## CoCu3Al6 (P3m1), -0.5% uniaxial strain along [1-100]
SG4 results
density of states within about 0.2 eV of the Fermi level: 0.194 states/eV per atom

## Ni₅Pt₇ (Pmm2, orthorhombic)
PBEsol results
magnetic moment: 0.44 μB/atom

## AuPdMn₂Sb₂ (P4̄m2, tetragonal)
r²SCAN results
volume: 20.9 Å³/atom

## PdCo (Pmma, orthorhombic)
LDA results
magnetic moment: 1.10 μB/atom
experiment: PdCo (alloy, Fm-3m): saturation moment per atom 1.165 μB (magnetic induction)